DFT-HSE06 gives MgSc2GeN4 [I-42m, #121] an average volume per atom of 13 Å³ per atom.
PET-MAD-S 1.6 (machine-learned potential) predicts that CoPdNi2Si4 [Pm, #6] (biaxial ε∥ = +1.5%, (001) plane) has an average volume per atom of 13 Å³ per atom.
DFT-PBEsol predicts that Nb2SiC [P6_3/mmc, #194] (biaxial ε∥ = -1%, (0001) plane) has an average volume per atom of 13 Å³ per atom.
rVV10 predicts that Ta2PdS6 [C2/m, #12] (biaxial ε∥ = +1.5%, (001) plane) has an average volume per atom of 21 Å³ per atom. Experimentally, unstrained Ta2PdS6 (C2/m) has a volume of 19.25 Å³/atom (diffraction).
DFT-PBEsol predicts that RaCr2Bi2 [I4/mmm, #139] (biaxial ε∥ = +2%, (110) plane) has an average volume per atom of 29 Å³ per atom.
DFT-PBEsol gives ZnAg2Mn2O6 [R-3, #148] an average volume per atom of 11 Å³ per atom.
DFT-PBEsol predicts that Ta2Au3 [I4/mmm, #139] (uniaxial [100] strain of +1%) has an average volume per atom of 17 Å³ per atom.
SevenNet-0 (machine-learned potential) gives BaAg2GeSSe3 [Cm] (-1.5% uniaxial strain along [100]) an average volume per atom of 27 Å³ per atom.